Calculated properties

Q: What does PET-OMat-S (machine-learned potential) give for Ti2CS in P63/mmc (+1% biaxial strain in the (0001) plane)?
A: The volume is 12.7 Å³/atom.
When unstrained Ti2CS (P63/mmc) is measured, the volume is 12.49 Å³/atom (diffraction).

Q: What does LDA give for cubic Re (rhenium) in Fm3̄m?
A: The volume is 14.4 Å³/atom.
In experiments on Re (P63/mmc), the volume is 14.71 Å³/atom (diffraction).

Task: estimate the PBE result for BaClI in P4/nmm.
Answer: volume 36.9 Å³/atom

Task: estimate the bond-order (force field) result for monoclinic Cd₂TeSe in Cm.
Answer: volume 30.6 Å³/atom

Q: What does PBE give for wurtzite cadmium(II) selenide in P6₃mc (at 1 GPa)?
A: The volume is 29.4 Å³/atom.
In the lab, CdSe (P63mc) at ambient pressure shows a volume of 28.05 Å³/atom (diffraction).

Q: What does PBE give for rock-salt NaF in Fm-3m (-2% uniaxial strain along [110])?
A: The volume is 12.9 Å³/atom.
In the lab, unstrained NaF (Fm-3m) shows a volume of 12.49 Å³/atom (341 K, diffraction).

Task: estimate the PBEsol result for trigonal ScInAlN₃ in P3m1.
Answer: volume 10.7 Å³/atom

Q: What does PET-OMAD-S (machine-learned potential) give for antifluorite dilithium oxide (at 8 GPa)?
A: The volume is 7.4 Å³/atom.
Experiment gives Li2O (Fm-3m) at ambient pressure a volume of 8.22 Å³/atom (diffraction).